Computed values

Formula & Symmetry & System & Theory & Remark & Result & expt. \\
\hline
Ta3Hf2ZrSb2 & Pm & - & DFT-PBE & - & density of states within about 0.2 eV of the Fermi level 1.087 states/eV per atom & - \\
ScCu2InO4 & P-3m1, #164 & +2% equibiaxial strain in (0001) & MACE-MPA-0 (machine-learned potential) & without LO-TO splitting & highest zone-center phonon 674 cm⁻¹ & - \\
LaFe12B6 & R-3m & - & DFT-PBE & - & formation energy -0.28 eV per atom & - \\
In2GaSe2S & Cm, #8 & - & HSE06@PBE & - & theoretical smallest direct gap 1.253 eV & - \\
TaAg & P4/nmm, #129 & same cell size and shape as ZrAg & DFT-PBEsol & - & density of states within about 0.2 eV of the Fermi level 0.875 states/eV per atom; mean Fermi velocity 3.973 10⁵ m/s & - \\
Al3InP4 & P-43m & +0.5% uniaxial strain along [001] & PET-OMAD-S (machine-learned potential) & without LO-TO splitting & highest zone-center phonon 420 cm⁻¹ & - \\
InGa3Te2Se2 & P3m1 & - & r2SCAN+D3(BJ)-ATM & - & hole mass (harmonic mean over directions) 0.333 m_e; shear modulus (Hill average) 15.83 GPa; Young's modulus (Hill average) 39.35 GPa; elastic constant C11 77.86 GPa; elastic constant C12 21.10 GPa & - \\
AlVS4 & I-4, #82 & same cell size and shape as AlVSe4 & DFT-PBEsol & - & electron effective mass 0.77 electron masses & - \\
InGaO3 & P6_3/mmc, #194 & - & DFT-PBEsol & - & formation energy -1.83 eV per atom & - \\
gold & Fm-3m, #225 & - & DFT (r2SCAN) & - & volume 17.6 Å³ per atom & volume = 16.96 Å³/atom (diffraction) \\
HfNb3N4 & Pm-3m, #221 & - & DFT-PBE & - & density of states within about 0.2 eV of the Fermi level 0.458 states/eV per atom & - \\
zinc(II) chloride & - & sheet, +2% equibiaxial in-plane strain & PBE+D3(BJ) & - & ionization energy 8.02 eV & - \\
RhCo6Ni & Pm, #6 & - & DFT-PBEsol & - & volume 10.9 Å³ per atom & - \\
TaVC2 & P-6, #174 & - & revPBE & - & density of states within about 0.4 eV of the Fermi level 0.521 states/eV per atom & - \\
Al2NP & R-3m & - & BLYP & - & volume 12.5 Å³ per atom & - \\
GaAl2PAs2 & P3m1 & -3.6% biaxial strain in the (0001) plane & DFT-PBEsol & - & volume 20.8 Å³ per atom & - \\
tungsten(IV) selenide & - & sheet & DFT (r2SCAN) & - & theoretical band gap 1.66 eV & - \\
AlFeCo2 & P4/mmm, #123 & - & DFT-PBEsol & - & formation energy -0.32 eV per atom & AlFeCo2 (alloy, Pm-3m): formation enthalpy = -90 kJ/mol (298 K, high-temperature direct synthesis calorimetry) \\
MgLi & Pm-3m, #221 & same cell size and shape as MgAg & DFT-PBE & - & mean distance to the nearest neighbour 2.886 Å; mean distance from the Li site to its 8 nearest neighbours 2.886 Å & - \\
LuGaO3 & R3c, #161 & - & DFT-PBE & - & shear modulus (Hill average) 64.10 GPa; Young's modulus (Hill average) 166.6 GPa; elastic constant C11 281.6 GPa; elastic constant C12 143.9 GPa; elastic constant C13 75.82 GPa & - \\
TaWN2 & P3m1, #156 & +4.5% equibiaxial strain in (0001) & DFT-PBE & - & strain normal to the (0001) plane -4.236 % & - \\
In5AlP4As2 & P3m1, #156 & -1% equibiaxial strain in (0001) & HSE06@PBE & - & theoretical smallest direct gap 1.128 eV & - \\
TaMoSe3Te & P3m1 & - & PBE+D3(BJ) & - & volume 21.6 Å³ per atom & - \\
Zn3Bi2 & Pn-3m, #224 & same cell size and shape as Zn3Sb2 & DFT (r2SCAN) & - & mean distance to the nearest neighbour 2.719 Å; mean distance from the Bi site to its 6 nearest neighbours 2.719 Å & - \\